Calculated properties

TiZrHf₂O₈ (Pmm2) was studied in DFT (LDA), where its formation energy from the elements equals -3.77 eV per atom. Within GLLB-SC, a sheet of BiInSe2Te is found to have a calculated E_g (direct) of 2.071 eV. Within GW (G₀W₀@PBE), InBN₂ (P3m1) is found to have a calculated E_gap of 1.57 eV. Within DFT-PBE, ordered Cd₀.₅Zn₀.₅O (P3m1) (+4.5% (0001) biaxial strain, out-of-plane dimension fixed) (remark: doubtful: the gap is so narrow that the bands may be crossed or inverted) is found to have a calculated E_gap of 0.06 eV. GeSi2O6 (C222) (-1.6% biaxial strain in the (010) plane) was studied in DFT-PBEsol, where its strain energy per atom equals 4.164 meV per atom and its average in-plane stress (tensile positive) equals -2.679 GPa. MnHgS₂ (Cm) was studied in r2SCAN0, where its net spin moment equals 0.00 μB/atom. ordered CdS₀.₆Te₀.₄ (I4̄m2) was studied in DFT (LDA) (remark: doubtful: it includes the strain energy of another functional's geometry), where its formation energy from the elements equals -0.48 eV per atom. Within DFT-PBE, Ba3MgSn4O12 (Pmm2) (remark: doubtful: the cell isn't fully relaxed) is found to have an average volume per atom of 14.9 Å³/atom. ordered Ta₀.₅Nb₀.₅N (Cm) ((010) plane strained biaxially by -1%) was studied in DFT-PBE, where its DOS near E_F (about ±0.4 eV) equals 0.531 states/eV per atom. Sn₃GeSi₂N₈ (Pm) ((010) plane strained biaxially by +1.6%) was studied in PBE+D3(BJ) (remark: doubtful), where its hole effective mass (harmonic mean over directions) equals 1.949 m0. Within DFT-PBE, TaSiC₂ (Pm) (-2.25% strain applied along the [001] axis) is found to have a DOS near E_F (about ±0.4 eV) of 0.346 states/eV per atom, a strain energy per atom of 4.063 meV per atom and a uniaxial stress (tension positive) of -4.622 GPa. Within DFT-PBEsol, ZrAl₂SrO₆ (P4/mmm) (at 2 gigapascals) is found to have a CBM effective mass of 0.59 m0. Within DFT (LDA), hcp lanthanum ((0001) plane strained biaxially by +1%) is found to have a unit-cell parameter a of 3.602 angstrom, a c of 5.854 angstrom, a ρ of 7.014 g/cm3, a ⟨d_NN⟩ of 3.591 angstrom, a distance from lanthanum to the closest atom in its first coordination shell of 3.591 angstrom and a longest La–X distance (X = first-shell neighbor) of 3.602 angstrom. In the lab, unstrained La (hexagonal, P63/mmc) shows a density of 6.15 g/cm³. zinc telluride (F4̄3m) ((001) plane strained biaxially by -0.75%) was studied in AM05, where its calculated E_g (direct) equals 1.062 eV. In the lab, unstrained ZnTe (F-43m) shows a band gap of 2.3 eV (bulk). Ag2MgPb (P63/mmc) was studied in MACE-MPA-0 (machine-learned potential) (remark: without LO-TO splitting), where its highest-frequency Γ mode without LO–TO splitting equals 201 1/cm. Within DFT-PBE, LaYRu4As4 (C2/m) (on the lattice of LaYRu4P4) is found to have a DOS near E_F (about ±0.2 eV) of 0.441 states/eV per atom. α-quartz SiO2 (P3221) was studied in DFT-PBEsol, where its average volume per atom equals 12.9 Å³/atom. When SiO2 (P3221) is measured, the volume is 12.58 Å³/atom (diffraction). CoRe₆Mo (P6̄m2) was studied in WC (remark: doubtful: the average over energy may be far from the value at the Fermi level itself, and can even change the other way), where its DOS near E_F (about ±0.2 eV) equals 0.839 states/eV per atom. K3TaNb2O9 (P4mm) was studied in MACE-MPA-0 (machine-learned potential), where its formation energy from the elements equals -2.67 eV per atom. Within DFT (r2SCAN), Au (Fm-3m) is found to have an elastic stiffness coefficient c44 of 26.56 GPa. In experiments on it, the C44 is 40 GPa (single crystal). MnO (R-3m) (+2% uniaxial strain along [11-20]) was studied in PET-OMat-S (machine-learned potential), where its average volume per atom equals 11.6 Å³/atom. Experiment gives unstrained MnO (Fm-3m) a volume of 10.97 Å³/atom (diffraction). Ga₃Au (Amm2) ((001) plane strained biaxially by +4.5%) was studied in DFT (r2SCAN), where its calculated E_gap equals 0.00 eV. ZrCo₃K₂F₁₂ (R3̄m) was studied in DFT (r2SCAN), where its maximum local spin moment equals 2.760 Bohr magnetons. In₃O₄I (P4/mmm) was studied in DFT-PBE, where its average volume per atom equals 17.8 Å³/atom. Within SevenNet-l3i5 (machine-learned potential), CoRu (Pm) is found to have a lowest optical phonon frequency at Γ (imaginary shown as negative) of 50.97 1/cm. Pb₂KPCl₂ (P6̄m2) (at 2 gigapascals) was studied in PET-MAD-S 1.6 (machine-learned potential), where its lowest optical phonon frequency at Γ (imaginary shown as negative) equals 42.63 1/cm. Within MACE-MPA-0 (machine-learned potential), LiCaCu4 (Cmmm) is found to have a bulk modulus B of 55 GPa. BiAuCl₄ (C2/m) was studied in optB88-vdW (remark: doubtful), where its hole effective mass (harmonic mean over directions) equals 1.817 m0. TaTiC₂ (P4/mmm) was studied in PET-OMat-S (machine-learned potential) (remark: without LO-TO splitting), where its highest-frequency Γ mode without LO–TO splitting equals 622 1/cm. Within PBE+D3(BJ), PtVSe₂Te₂ (P2/m) (in the TaPtSe₂Te₂ lattice) is found to have a calculated E_gap of 0.00 eV. In4GaAl2P7 (R3m) (-1% uniaxial strain along [0001]) was studied in DFT-PBEsol, where its unit-cell parameter a equals 4.037 angstrom, its c equals 68.50 angstrom, its ρ equals 4.120 g/cm3, its ⟨d_NN⟩ equals 2.418 angstrom, its distance from aluminum to the closest atom in its first coordination shell equals 2.344 angstrom and its longest Al–X distance (X = first-shell neighbor) equals 2.428 angstrom. Within DFT-PBE, ordered Ge₁.₅Si₁.₅N₄ (P6̄) is found to have a formation energy from the elements of -0.52 eV per atom.